According to DFT (PBE), tetragonal Sr2SeS (No. 123) (1 + 1 superlattice) has a density of 4.017 g/cm3, an avg. NN distance rNN of 3.093 Å, an a of 4.374 Å, a c lattice constant of 6.186 Å, a mean Se–neighbor distance (6 nearest neighbors) of 3.093 Å and a mean S–neighbor distance (6 nearest neighbors) of 3.093 Å.
According to DFT (PBE), rhombohedral PbSnSTe (No. 160) (remark: doubtful: the gap is so narrow that the bands may be inverted) has a mh* (harmonic average over directions) of 0.105 m0.
According to DFT (PBEsol), a two-dimensional (2D) nanosheet of VS2 (two layers, turned 180°, S over a hollow) has a net magnetic moment μ of 0.26 μ_B/atom.
According to DFT (PBEsol), Mg3SSe2 (I-4m2) (remark: doubtful) has a mh* (harmonic average over directions) of 0.588 m0.
According to DFT (PBE), rhombohedral Mg3Zn3S4Se2 (No. 146) (2 + 2 superlattice) (remark: doubtful: it includes the strain energy of another functional's geometry) has a heat of formation of -1.02 eV per atom.
According to r2SCAN+D3(BJ), a two-dimensional (2D) nanosheet of In2SeS (remark: doubtful) has a valence band maximum below the vacuum level of 6.56 eV.
According to DFT (r2SCAN), LaYLuAlO6 (R3) (1 + 1 superlattice) has a density of 6.542 g/cm3, an avg. NN distance rNN of 2.055 Å, an a of 5.584 Å, a c lattice constant of 14.82 Å, a mean Y–neighbor distance (6 nearest neighbors) of 2.292 Å and a mean Lu–neighbor distance (6 nearest neighbors) of 2.223 Å.
At the DFT (PBEsol) level, orthorhombic TaV (No. 65) (1 + 1 superlattice) shows an average volume per atom of 15.6 A^3/atom.
At the r2SCAN+rVV10 level, orthorhombic BeBrCl (No. 46) (1 + 1 superlattice) shows an average volume per atom of 24.1 A^3/atom.
When Cu2ZnSnSe4 (I-4) is measured, the formation enthalpy is -391.91 kJ/mol (298 K, calorimetry from elements). At the PW91 level, kesterite Cu2ZnSnSe4 (I-4) shows a heat of formation of -0.33 eV per atom.
At the SevenNet-0 (machine-learned potential) level, rhombohedral Al2AsP (No. 160) (1 + 1 superlattice) shows an average volume per atom of 22.1 A^3/atom.
At the PET-OMat-S (machine-learned potential) level, tetragonal Al4P2AsSb (No. 82) shows a Hill shear modulus of 38.63 GPa, a VRH Young's modulus of 97.58 GPa, a c11 of 104.1 GPa, a c12 of 50.23 GPa, a c13 of 51.71 GPa and a c33 of 102.2 GPa.
At the DFT (PBE) level, a two-dimensional (2D) nanosheet of MoSe2 (two layers, turned 180°, Se over Se) shows a conduction band minimum below the vacuum level of 3.87 eV.
According to DFT (PBEsol), orthorhombic GaAlAsP (No. 25) (1 + 1 superlattice) has an average volume per atom of 21.5 A^3/atom.
According to DFT (PBE), rhombohedral Zn2C2Co3Ni3 (No. 166) (2 + 2 superlattice) has an average volume per atom of 10.5 A^3/atom.
According to rev-vdW-DF2, a two-dimensional (2D) nanosheet of GeSb2S4 (remark: doubtful) has a valence band maximum below the vacuum level of 5.25 eV.
As measured, GaP (F-43m) has a band gap of 2.27 eV (zincblende, 300 K). According to HSE06@PBE, GaP has a computed E_gap of 2.24 eV.
According to r2SCAN+D3(BJ), a two-dimensional (2D) nanosheet of InGaSSe (two layers, turned 180°, S over Se) (remark: doubtful) has a conduction band minimum below the vacuum level of 3.85 eV.
According to DFT (LDA), trigonal NbMoSe2S2 (No. 156) (2 + 2 superlattice) (remark: doubtful: it includes the strain energy of another functional's geometry) has a heat of formation of -0.98 eV per atom.
At the DFT (PBEsol) level, tetragonal BaGa4 (No. 139) shows a heat of formation of -0.49 eV per atom.
In the lab, ZnSiO3 (C2/c) shows a volume of 11.05 Å³/atom (diffraction). At the SevenNet-l3i5 (machine-learned potential) level, monoclinic ZnSiO3 (No. 12) shows an average volume per atom of 9.8 A^3/atom.
At the PET-OMat-S (machine-learned potential) level, In2AlGaN4 (Pm) (2 + 2 superlattice) shows an average volume per atom of 13.4 A^3/atom.
According to LAK, monoclinic AuAgInSn (No. 10) (2 + 2 superlattice) has a DOS near EF (about ±0.4 eV) of 0.328 states/eV per atom.
According to DFT (PBEsol), LiScSeS (P3m1) (2 + 2 superlattice) has a density of 3.070 g/cm3, an avg. NN distance rNN of 2.500 Å, an a of 4.458 Å, a c lattice constant of 10.24 Å, a mean S–neighbor distance (5 nearest neighbors) of 2.535 Å and a mean Se–neighbor distance (5 nearest neighbors) of 2.603 Å.
As measured, CaMg2Bi2 (P-3m1) has a hole mass of 0.46 m_e (single crystal, density-of-states mass from room-temperature Seebeck and Hall data). At the WC level, trigonal CaMg2Bi2 (No. 164) shows a mh* (harmonic average over directions) of 0.092 m0.
According to DFT (r2SCAN), hexagonal YFeNi3Pt (No. 187) (remark: doubtful: it includes the strain energy of another functional's geometry) has a heat of formation of -0.36 eV per atom.
According to DFT (LDA), orthorhombic FeCoNi2B4 (No. 25) (1 + 1 superlattice) has a net magnetic moment μ of 0.09 μ_B/atom.
When Sn (I41/amd) is measured, the volume is 27.05 Å³/atom (diffraction). According to DFT (PBE), face-centered cubic Sn has an average volume per atom of 27.9 A^3/atom.
At the PW91 level, a sheet of CrSe2 shows a net magnetic moment μ of 0.71 μ_B/atom.
As measured, Y3AlC (Pm-3m) has a = 4.89 Å (perovskite). At the DFT (r2SCAN) level, antiperovskite Y3AlC shows a density of 4.348 g/cm3, an avg. NN distance rNN of 2.646 Å, an a of 4.888 Å and a mean Al–neighbor distance (12 nearest neighbors) of 3.456 Å.
At the PBE+D3(BJ) level, a two-dimensional (2D) nanosheet of InGaSe2 (two layers, turned 180°, Se over Se) shows an interlayer binding energy of the bilayer of 0.193 J/m².
According to DFT (LDA), a two-dimensional (2D) nanosheet of WSe2 (two layers, turned 180°, Se over W) has a computed E_gap of 1.26 eV.